Simulation summary

crystal & symmetry & system & functional & remark & result & expt. \\
\hline
BaTi2O5 & Pnma & +0.8% uniaxial strain along [010] & DFT (PBEsol) & - & electron effective mass 1.90 electron masses & - \\
monoclinic Ag1 Au3 Pd4 Ta4 & C2 & at the lattice parameters of V4Pd4AgAu3 & DFT (PBEsol) & - & mean distance to the nearest neighbour 2.722 Å; mean distance from the Ta site to its 12 nearest neighbours 2.745 Å & - \\
tetragonal Ca1 Nb2 O8 Zr1 & I-4m2 & applied [110]–[001] shear of +3% & HSE06 hybrid DFT & - & onset of strong absorption (10 per μm) 5.878 eV; reflectance at 589 nm 11.00 %; refractive index at 589 nm 1.992; extinction coefficient at 589 nm 0.000; refractive index at 193 nm 2.771; extinction coefficient at 193 nm 0.489 & - \\
trigonal Al2 B4 N5 P1 & P3m1 & - & rVV10 & - & density of states within about 0.4 eV of the Fermi level 0.161 states/eV per atom & - \\
tetragonal Nb3 Ru4 Ti1 & I4/mmm & - & r2SCAN meta-GGA & - & bulk modulus 243 GPa & - \\
tetragonal Bi1 F1 Ni1 Pb1 & P4/nmm & -0.75% uniaxial strain parallel to [001] & DFT-LDA & doubtful: the k-mesh, or the interpolation on it, may be too coarse & density of states within about 0.2 eV of the Fermi level 0.652 states/eV per atom & - \\
monoclinic Ge1 Pt4 Si2 Sn1 Zr4 & Pm & -1.2% uniaxial strain parallel to [001] & HSE06 hybrid DFT & - & theoretical band gap 1.50 eV & - \\
Lu3PdNi2 & P4/mmm & -2% biaxial strain in the (100) plane & MACE-MPA-0 (machine-learned potential) & - & energy relative to the unstrained cell 7.745 meV/atom; mean in-plane stress, positive in tension -3.276 GPa & - \\
hexagonal Al1 Cu3 & P63/mmc & - & LAK & doubtful: it includes the strain energy of another functional's geometry & formation energy -0.16 eV per atom & Al1 Cu3 (phase not stated): formation enthalpy = -16.8 kcal/mol (298 K) \\
monoclinic F6 N1 S2 Sb1 & C2/m & under an applied pressure of 4 GPa & B3LYP & - & theoretical smallest direct gap 3.750 eV & - \\
rhombohedral H5 K1 Rb4 & R-3m & - & r2SCAN meta-GGA & - & formation energy -0.26 eV per atom & - \\
orthorhombic Cu2 Se2 Te1 Ti1 & Imm2 & - & mBJ & doubtful & hole mass (harmonic mean over directions) 0.834 m_e & - \\
rhombohedral Hf1 Mo1 Nb1 S6 & R3 & - & rVV10 & not the ground state & volume 20.3 Å³ per atom & - \\
A-type Y2O3 & P-3m1 & -2% uniaxial strain along [11-20] & PET-OMat-S+D3(BJ) (machine-learned potential) & - & volume 13.5 Å³ per atom & unstrained Y2O3 (Ia-3): volume = 14.87 Å³/atom (diffraction) \\
LaBiO2 & R-3m & - & MACE-MPA-0 (machine-learned potential) & without LO-TO splitting & highest zone-center phonon 463 cm⁻¹ & - \\
Ba2CoPtN & P4/mmm & - & DFT (PBEsol) & not the ground state; doubtful; without LO-TO splitting & highest zone-center phonon 868 cm⁻¹ & - \\
rhombohedral Cs3 F4 In1 & R3m & - & SevenNet-l3i5 (machine-learned potential) & without LO-TO splitting & highest zone-center phonon 248 cm⁻¹ & - \\
orthorhombic Cd1 Sb2 Sr2 & Cmc21 & - & HSE12s & - & theoretical band gap 1.18 eV & - \\
tetragonal B1 Ga2 In1 Sb4 & P-4m2 & - & MS1 & - & volume 27.4 Å³ per atom & - \\
orthorhombic Cs2 F3 I1 Pd1 & Amm2 & - & DD-r2SCANH & - & theoretical smallest direct gap 4.139 eV & - \\
orthorhombic Al3 Co4 Ge1 & Pmmm & - & TASK & - & magnetic moment 0.21 μB per atom & - \\
K2Cd2STeSe & Cm & - & DFT (PBEsol) & - & volume 30.8 Å³ per atom & - \\
orthorhombic Au3 Cu2 Sn1 & Cmmm & - & DFT (PBEsol) & - & volume 16.1 Å³ per atom & - \\
orthorhombic Hf4 Ir1 & Ibam & - & r2SCAN meta-GGA & - & density of states within about 0.2 eV of the Fermi level 0.991 states/eV per atom & - \\
Ti5Mg2 & C2/m & +1.5% uniaxial strain along [010] & DFT (PBEsol) & - & volume 17.6 Å³ per atom & - \\
B4N2PSb & Cm & - & GFN1-xTB (tight binding) & - & volume 10.8 Å³ per atom & - \\
tetragonal Ca1 Ge1 N4 Si1 Zn1 & I-4 & under biaxial strain of -1% in the (001) plane & PET-OMAD-S+D3(BJ) (machine-learned potential) & - & energy relative to the unstrained cell 0.688 meV/atom; mean in-plane stress, positive in tension -0.962 GPa & - \\
6H-ZnS & - & - & Stillinger-Weber (force field) & - & volume 19.7 Å³ per atom & ZnS (4-layer polytype, P63mc): volume = 19.81 Å³/atom (diffraction) \\
orthorhombic Cs1 F5 K1 Mo1 O1 & Imm2 & under biaxial strain of -1% in the (010) plane & r2SCAN meta-GGA & - & volume 19.1 Å³ per atom & - \\
tetragonal Cu1 F1 Se1 Sr1 & P4/nmm & under biaxial strain of +1.5% in the (001) plane & HLE17 & - & theoretical smallest direct gap 2.248 eV & Cu1 F1 Se1 Sr1 (P4/nmm): optical gap = 2.8 eV (at an unstated temperature, by optical transmission, on a film) \\
rhombohedral Pd1 Pt2 Rh1 Sc4 & R-3m & - & MACE-MPA-0 (machine-learned potential) & without LO-TO splitting & highest zone-center phonon 221 cm⁻¹ & - \\
monoclinic I3 Tl1 Zn1 & C2/m & - & GW (G₀W₀@r2SCAN) & - & theoretical smallest direct gap 4.507 eV; median energy of the optical transitions 7.120 eV & - \\